Within MACE-MPA-0 (machine-learned potential), Ca2 Ge1 P2 in Cmc2<sub>1</sub>, No. 36 (remark: doubtful: the cell is unstable against strain in DFT) is found to have a bulk modulus of 52 GPa.
Within PET-OMAD-S (machine-learned potential), Au4 Cu2 Li1 Zn2 in C2/m, No. 12 is found to have a bulk modulus of 127 GPa.
lead aluminate in Ama2, No. 40 was studied in r²SCAN, where its bulk modulus equals 75 GPa.
Within PBE0-1/3, As1 Au1 Ba2 in Fm-3m, No. 225 is found to have a bulk modulus of 38 GPa.
Hf9 Nb1 O3 Ta2 in P-3m1, No. 164 was studied in SevenNet-l3i5 (machine-learned potential), where its bulk modulus equals 174 GPa.
Ca3 Cu7 Mg2 in R-3m, No. 166 was studied in MACE-MPA-0 (machine-learned potential), where its bulk modulus equals 56 GPa.
Within PET-OMat-S (machine-learned potential), Nb2 Sb2 Ti1 Zr3 in I4mm, No. 107 is found to have a bulk modulus of 117 GPa.
Within GGA-PBEsol, Au2 Ba1 In1 Sn1 in I-4m2, No. 119 is found to have a bulk modulus of 67 GPa.
Within r²SCAN, Cu1 Ni4 Ti1 in R3m, No. 160 is found to have a bulk modulus of 202 GPa.
CdHg2Zn3Te6 in P31m was studied in GGA-PBEsol, where its bulk modulus equals 45 GPa.
Co3Cu in P4/mmm was studied in MEAM (force field), where its bulk modulus equals 186 GPa.
Hf1 Ir1 Pd1 Sc1 in F-43m, No. 216 was studied in GGA-PBEsol, where its bulk modulus equals 173 GPa.
Within HSE, Hf1 N5 Ti5 in C2/m, No. 12 is found to have a bulk modulus of 259 GPa.
Measurements on La2O3 (P-3m1) find a bulk modulus of 102 GPa (powder, high-pressure X-ray diffraction). Within GGA-PBEsol, La2O3 in R-3c is found to have a bulk modulus of 107 GPa.
At1 La1 O1 in P4/nmm, No. 129 was studied in PET-MAD-S 1.6+D3(BJ) (machine-learned potential), where its bulk modulus equals 33 GPa.
Bi2 Cs2 O5 in P1, No. 1 was studied in MACE-MPA-0 (machine-learned potential) (remark: doubtful: it relaxed to a cell whose proportions differ from the given one's by over 8%), where its bulk modulus equals 18 GPa.
Within MACE-MPA-0 (machine-learned potential), Ge8 S1 Se1 Sn4 Te10 in Cm, No. 8 is found to have a bulk modulus of 29 GPa.
Within SevenNet-l3i5 (machine-learned potential), MnFe3PdNi5 in Pmm2 is found to have a bulk modulus of 196 GPa.
Within PBEsol+D3(BJ), SrSnF6 in Fm-3m is found to have a bulk modulus of 56 GPa.
Within HSE, Al2 In6 O8 Pt1 in Fm-3m, No. 225 is found to have a bulk modulus of 148 GPa.
Bi1 Cu4 In4 Sb3 in P-43m, No. 215 was studied in PET-OMat-S (machine-learned potential), where its bulk modulus equals 60 GPa.
Within GGA-PBEsol, Ca2 N2 Rh1 in I4/mmm, No. 139 is found to have a bulk modulus of 93 GPa.
CoPt2Cu in P4/mmm was studied in PET-OMat-S (machine-learned potential), where its bulk modulus equals 186 GPa.
In2 Ni4 Sr1 in I4/mcm, No. 140 was studied in MACE-MPA-0 (machine-learned potential), where its bulk modulus equals 71 GPa.